Computed values

At the DFT-HSE06 level, a 2D slab of HfSTe (remark: doubtful: the step to a band edge, which was taken from another method's bands, may not hold here) shows a work function of 4.95 eV.
According to SevenNet-0 (machine-learned potential), WC-type MoN(11-20) (4.3 Å thin film) has a surface energy of 1.56 J/m².
When CuI (F-43m) is measured, the ionisation energy is 6 eV (photoemission threshold). According to DFT-HSE06, the (10-10) surface of wurtzite CuI (P63mc) (14.9 Å film) has an ionization potential of 5.66 eV.
Experimentally, CdS (phase not stated) has an ionisation energy of 6.7 eV (single crystal, (110) face, 1x1 surface). At the HSE06@PBE level, the (110) surface of zinc-blende CdS (F-43m) (10.3 Å film) shows an ionization potential of 6.60 eV.
At the rev-vdW-DF2 level, neutral B_i in BP (P-6m2) (36-atom host supercell) shows a largest shift of a host atom of 0.834 Å.
According to DFT-r2SCAN, Fe3Co2Ir2In (Pmmm) has a density of states within about 0.4 eV of the Fermi level of 0.415 states/eV per atom, a spin polarisation near the Fermi level of -23.54 % and a largest spin moment on one atom of 3.251 μB.
According to MACE-MPA-0 (machine-learned potential), MgCdCu4Si2Se8 (Pm) has a volume of 22.9 Å³ per atom.
Experimentally, MgZnO2 (alloy, P63mc) has a band gap of 4.5 eV (film). According to DFT-PBEsol, MgZnO2 (P4/mmm) has a calculated band gap of 1.26 eV.
In the lab, bulk TiO2 (rutile, P42/mnm) shows a band gap of 3.0 eV. According to r2SCANh, rutile TiO2(110) (13.0 Å thin film) has a calculated band gap of 3.35 eV.
At the DFT-PBEsol level, Sn_Bi in La5Bi3 (P6_3/mcm) (8.33% Sn substitution) shows a lattice constant a of 9.596 Å, a lattice constant c of 6.605 Å, a mean distance from the doped site to its 11 nearest neighbours of 3.493 Å and a change in volume per atom of -0.092 %.
At the PET-OMAD-S (machine-learned potential) level, TaMo3N4 (P-3m1) shows a lowest optical phonon at the zone centre (negative if imaginary) of 105.5 cm⁻¹.
At the DFT-PBEsol level, In substituting for Mg in Mg3ZnO4 (Pm-3m) (1 in 12) shows a substitution energy of 4.94 eV.